[SevenNet-0+D3(BJ) (machine-learned potential)] gamma-GaSe (R3m), -2% biaxial strain in the (0001) plane: atomic volume = 24 Å^3/atom; vs observed: unstrained GaSe (P63/mmc): volume = 24.13 Å³/atom (diffraction)
[B3LYP] potassium tetrabromoplatinate (#123), (001) plane strained biaxially by +2.4%, remaining dimensions unchanged: theoretical direct band gap = 3.187 eV
[PET-OMat-S (machine-learned potential)] TaCrN2 (P-6m2) (remark: not the ground state): shear modulus (VRH average) = 172.4 GPa, VRH Young's modulus = 425.3 GPa, elastic stiffness constant C11 = 501.0 GPa, elastic stiffness constant C12 = 161.8 GPa, elastic stiffness constant C13 = 90.40 GPa, elastic stiffness constant C33 = 718.1 GPa
[WC] rhombohedral aluminium carbide (#166), -1.5% equibiaxial strain in (0001): atomic volume = 11 Å^3/atom; vs observed: unstrained Al4C3 (R-3m): volume = 11.42 Å³/atom (diffraction)
[PBEsol] Y2ScAlO6 (#187), at 3 GPa: cell length a = 3.491 angstrom, unit-cell edge length c = 11.66 angstrom, mass density = 4.665 g/cc, average distance from each atom to its closest neighbor = 1.998 angstrom, shortest Y–neighbor distance in the first coordination shell = 2.243 angstrom, longest Y bond length in the first coordination shell = 2.257 angstrom
[HSE06] BaMnSb2 (#139), at 4 GPa: net spin moment = 0.0 μB/atom
[PBEsol] Ti3SiO8 (#10), -2.4% equibiaxial strain in (001): atomic volume = 10 Å^3/atom
[r²SCAN] NiAs-type nickel bismuthide (#194): softest optical mode frequency at q = 0 (negative if unstable) = 92.84 1/cm
[HSE06] YSc2In2N5 (Imm2), +0.8% biaxial strain in the (001) plane: theoretical direct band gap = 2.509 eV
[PBEsol] AsGaSc2N4 (#6): average distance from the Sc site to its 4 nearest neighbors = 2.139 angstrom
[PBEsol] Na3Cl2Br (I4/mmm), +2% biaxial strain in the (110) plane (remark: without LO-TO splitting): ω_max(Γ) = 200 1/cm
[PBEsol] Ru2PtNiGe4 (#6), +1% [100] uniaxial strain: longest Pt bond length in the first coordination shell = 3.187 angstrom, ⟨ε⊥⟩ = -0.440 %